Crystal  Symmetry  Case  measured  Theory  Remark  Calculated bandgap energy [eV]
In3AlSb2As2  C2  -  -  PBEsol0  -  1.1
WMoSe2S2  P3m1  -  WMoSe2S2 (alloy, P63/mmc): optical gap 1.74 eV (nanostructure, UV-Vis absorbance)  HSE06+D3(BJ)  -  1.2
monoclinic ordered PbSe0.75Te0.25  C2/m, no. 12  (100) biaxial strain, ε∥ = +1.5%, ε⊥ = 0  -  GGA-PBE  -  0.2
Ti3SiGe4  P-43m  -  -  HSEsol  -  0.3
rhombohedral MnFe2Co  R-3m, no. 166  -1% uniaxial deformation along [11-20]  -  GGA-PBE  doubtful  0.0
rhombohedral Ta3MoVC5  R3m, no. 160  -  -  GGA-PBEsol  -  0.0
KNbO3  Pm-3m  -  -  GW (G0W0@PBE)  -  2.4
LiAg3Ir2O6  C2/m  -2% uniaxial strain along [010]  -  GGA-PBE  -  0.0
hexagonal SnTe  P63/mmc, no. 194  -  SnTe (Fm-3m): band gap 0.2 eV  WC  -  0.4
orthorhombic Mg2ScV  Pmmm, no. 47  ISPIN = 1  -  r²SCAN  -  0.0
trigonal ScGaAl2O6  P-3m1, no. 164  at the lattice parameters of ScInAl2O6  -  WC  -  2.6
monoclinic TaNbSb2O10  Pm, no. 6  (001) biaxial strain, ε∥ = +2.4%, ε⊥ = 0  -  vdW-DF-C09  doubtful: the gap is so narrow that the bands may be crossed or inverted  0.0
tetragonal Pb2HfTiO6  P4/mmm, no. 123  -  -  GGA-PBE  -  1.7
cubic PbTiO3  -  initialized in Pm-3m symmetry  -  HSE  -  2.7
monoclinic ordered ZnS0.5Se0.5  Cm, no. 8  -  -  GGA-PBEsol  -  1.6
monoclinic Co4HfZrSi4  C2/m, no. 12  -1.6% (001) biaxial strain  -  PBE+rVV10L  -  0.0
hexagonal Li2HgPb  P63/mmc, no. 194  at the lattice parameters of Li2MgPb  -  r²SCAN  -  0.0
fluorite MgF2  Fm-3m  -3% uniaxial strain along [110]  unstrained MgF2 (P42/mnm): optical gap 11.8 eV (single crystal, approximate one-photon absorption edge)  vdW-DF-cx  -  6.3
GaSc5N6  P-6m2  +3% uniaxial strain along [0001], other dimensions held  -  HSE  -  2.1
PbZrO2Se  P4/mmm  at 20 GPa  -  B3LYP  doubtful: the cells may differ in a second way, such as a distortion that only some of them made, so their differences needn't come from the stated change  1.9
ZrSSe  -  free-standing 2D crystal  -  HSE  -  1.5
monoclinic PdCo2Ni  P21/m, no. 11  -  -  rSCAN  -  0.0
orthorhombic ordered Sn0.5Ge2.5V2  Imm2, no. 44  at the lattice parameters of SnSi4Ge5  -  vdW-DF-cx  doubtful  0.0
Pb2SSe  -  sheet, +4% uniaxial strain along a shortest lattice vector  -  LDA  -  0.8
trigonal SnGeSi2O8  P3, no. 143  -  -  r²SCAN  -  3.5
Sr2RuTiO6  P4/mmm  +0.8% biaxial strain in the (001) plane  -  GGA-PBE  -  0.0
orthorhombic Pb3HfTi2O9  Cmmm, no. 65  at 8 GPa  -  WC  -  2.0
MgMnSeTe  Pm  -1% uniaxial strain along [001]  -  GGA-PBEsol  doubtful: the gap is so narrow that the bands may be crossed or inverted  0.1
Sn2Si3Ge5  R3m  -  -  WC  -  0.0
rhombohedral ordered Sc0.5In0.5N  R-3m, no. 166  +2% (11-20) biaxial strain  -  GGA-PBEsol  -  1.6
trigonal TiSeS  P-3m1, no. 164  uniaxially strained by +1.6% along [11-20], zero transverse strain  -  PBE+D3(BJ)  -  0.0
half-Heusler TiCoSb  -  -1.2% (111) biaxial strain  -  LDA  -  1.0